Computed values

At the r2SCAN+rVV10 level, Na2CsSb (Pmmn) shows a formation energy from the elements of -0.56 eV per atom.
According to r2SCAN+rVV10, Mo3VLiO12 (R3) has a formation energy from the elements of -2.19 eV per atom.
According to a learned potential, harmonic, on a structure that the potential relaxed and DFT didn't, Li2CaSnS4 (I-42m) has a minimum optical mode frequency at Γ from a machine-learning force field (MLFF, imaginary modes negative) of 114 cm⁻¹, a highest zone-centre mode wavenumber from an ML force field neglecting LO/TO splitting of 416 cm⁻¹, a lowest cell-doubling zone-boundary phonon frequency (MLIP, imaginary modes shown as negative) of 46 cm⁻¹, a frequency of the most unstable phonon mode with a machine-learned interatomic potential (negative, or 0 if all modes are stable) of 0 cm⁻¹, a highest phonon frequency from a machine-learned interatomic potential of 474 cm⁻¹ and a first moment of the normalised phonon DOS from a machine-learned potential of 232 cm⁻¹.
At the Boltzmann equation in r2SCAN level, antifluorite dicalcium silicide (temperature: 300) shows an average lattice thermal conductivity at 300 K (r2SCAN) of 9 W/(m K), a minimum principal component of κph(300 K) from the BTE at the r²SCAN level of 8.99 W/(m K), a κph anisotropy ratio (max/min, 300 K, r2SCAN-BTE) of 1.00, a ⟨Γ/ω⟩ (phonon BTE, r2SCAN, 300 K) of 2.1 % and a r2SCAN BTE coherent share of κ_lat at 300 K of 2 %.
At the DFT-r2SCAN level, Nb3LiP4 (R3m) shows a calculated VBM–CBM gap of 0.00 eV.
At the DFT-r2SCAN level, CsHg3As2 (P-3m1) shows a maximum phonon frequency ω_max at the Gamma point (no NAC) of 198 cm⁻¹ and a wavenumber of the softest optical phonon of -8 cm⁻¹.
According to a learned potential, Reuss's bound at 300 K, on a structure that the potential relaxed and DFT didn't, Co3MnO4 (Cmmm) has a Reuss bulk modulus at 300 K from a machine-learning interatomic potential of 175.8 GPa.
According to r2SCAN, from the optical spectrum, Au3Cs (R-3m) has a Drude plasma frequency of 6.11 eV.
At the r2SCAN+D4 level, AsTeI (P3m1) shows a minimum splitting between the top two valence bands near the VBM of 0.59 eV, an effective hole mass mh* along the direction of smallest mass of 0.52 m0, a maximum eigenvalue of the hole effective-mass tensor of 1.05 m0, an energy separation to the next band at the valence band maximum of 0.72 eV and a max(⟨me*⟩, ⟨mh*⟩) of 0.62 m0.
At the r2SCAN+rVV10 level, iodine (Cmcm) shows a net magnetization of 0.00 μB/atom.
At the r2SCAN+rVV10 level, In2Tl2Te3 (R-3m) (NM calculation) shows an atomic volume of 36.2 A^3/atom.
According to DFT-r2SCAN, Sc2MgO4 (Pnma) has a max(⟨me*⟩, ⟨mh*⟩) of 2.34 m0 and a heavier-to-lighter carrier mean effective mass ratio of 1.10.
According to rev-vdW-DF2, Ge2MoSe2F4 (P-6m2) has a net magnetization of 0.00 μB/atom.
According to G₀W₀@r2SCAN, Mg2CaP2 (P-3m1) (start: r²SCAN) has a smallest vertical quasi-particle gap at the G₀W₀ level with an r²SCAN reference of 3.65 eV and a ΔEg (direct minus fundamental, G0W0 from r²SCAN) of 1.03 eV.
At the DFT-HSE06 level, DyOCl (R-3m) (remark: 4f levels left out) shows a calculated VBM–CBM gap of 5.80 eV. Measurements on DyOCl (tetragonal PbFCl-type, P4/nmm) find an optical gap of 5.72 eV (powder, diffuse reflectance spectroscopy).
According to HSE06+D3, AlTlSe2 (I4/mcm) has a net magnetization of 0.00 μB/atom.
According to DFT-r2SCAN, VLiK2O4 (I-4) has a calculated VBM–CBM gap of 4.34 eV.
According to DFT-r2SCAN, barium hexafluorohafnate (R-3) has a static dielectric constant κ of 11.4.
According to DFT-r2SCAN, AuAgMg2 (Fm-3m) has a flat-surface absorptance averaged over the solar spectrum of 18 %, a LSPR quality factor −ε′/ε″ (λ = 633 nm) of 0.65, a reflectance (633 nm) of 71 %, a luminous transmittance in daylight (10 nm film) of 19 %, a polarization-dependent reflectance difference (633 nm) of 0 points and an intermediate-to-maximum principal plasma frequency ratio of 1.
At the DFT-HSE06 level, Sr2AtIF2 (P4mm) shows a calculated VBM–CBM gap of 4.62 eV.
At the PET-OMAD, quasi-harmonic to first order (on a structure that the potential relaxed and DFT didn't) level, cadmium indium sulfide (I-4) shows an orientationally averaged coefficient of linear thermal expansion α at 300 K from a machine-learned interatomic potential of 7.1 ppm/°C, a mean αL (ML potential, 300–1000 K) of 7.8 ppm/°C, a thermodynamic Grüneisen parameter at 300 K computed with a machine-learned interatomic potential of 0.41, a linear thermal expansion coefficient along the a axis at 300 K from a machine-learning potential of 5.9 ppm/°C, a coefficient of thermal expansion in the b direction at 300 K calculated with a machine learning interatomic potential of 5.9 ppm/°C and an axial thermal expansivity (1/c)(dc/dT) at 300 K from an ML potential of 9.7 ppm/°C. Experimentally, CdIn2S4 (spinel, Fd-3m) has a linear thermal expansion coefficient of 8.4 10⁻⁶/K (298 K).
At the PBEsol with the coupling to phonons level, Mg2YCa (Fm-3m) shows a linear specific heat coefficient of 12.94 mJ/(mol K²).
According to DFT-r2SCAN, magnesium tungsten oxide (P-1) has a ρ_calc of 5.91 g/cm³, a decomposition energy (negative if stable) of 35 meV/atom and a cohesive energy of 6.13 eV per atom. When MgWO4 (P2/c) is measured, the density is 6.89 g/cm³.
At the DFT-HSE06 level, LaFrO2 (P3_121) shows a formation energy from the elements of -2.47 eV per atom.